In the lab, Co2P (Pnma) shows a formation enthalpy of -45 kcal/mol, or -0.65 eV/atom (298 K). Calculations on dicobalt phosphide (Co2P) (space group P-6) with r²SCAN yield a ΔH_f of -0.40 eV per atom.

Calculations on Nb8Mn (space group C2/m) with r²SCAN yield a K_0 of 153 GPa.

Calculations on Ca2Au3Ga6 (space group P-62m) with r²SCAN yield a net magnetization of 0.00 μB per atom.

Calculations on Ta3Fe8Ga (space group P3m1) with r²SCAN yield an atomic volume of 13.2 Å^3/atom.

Calculations on YPtSb (space group F-43m) with GGA-PBEsol yield a K_0 of 110 GPa.

With r²SCAN, we obtain for 2H-CuFeO2 (space group P63/mmc) a theoretical E_g^dir of 0.73 eV.

With r²SCAN, we obtain for Sr2NiNbO6(100) (space group Fm-3m) an E_surf of 1.20 J/m2.

Experiment gives SrPdSn3 (I4mm) a volume of 25.77 Å³/atom (diffraction). Calculations on SrPdSn3 (space group I4mm) with r²SCAN yield an atomic volume of 26.3 Å^3/atom.

When Ca2Ge (P63mc) is measured, the volume is 31.39 Å³/atom (diffraction). With r²SCAN, we obtain for dicalcium germanide (Ca2Ge) (space group Pnma) an atomic volume of 27.8 Å^3/atom.

Calculations on Ni3Rh13 (space group Amm2) with r²SCAN yield an atomic volume of 13.4 Å^3/atom.

In the lab, Zn2(BO3)(OH) (P21) shows a band gap of 5.33 eV (powder, 295 K, diffuse reflectance). Calculations on Zn2(BO3)(OH) (space group P2_1) with r²SCAN yield a theoretical E_g^dir of 3.77 eV.

Calculations on the (001) surface of Nb3Te2 (space group I4/mmm) with r2SCAN+rVV10 yield an E_surf of 0.24 J/m2.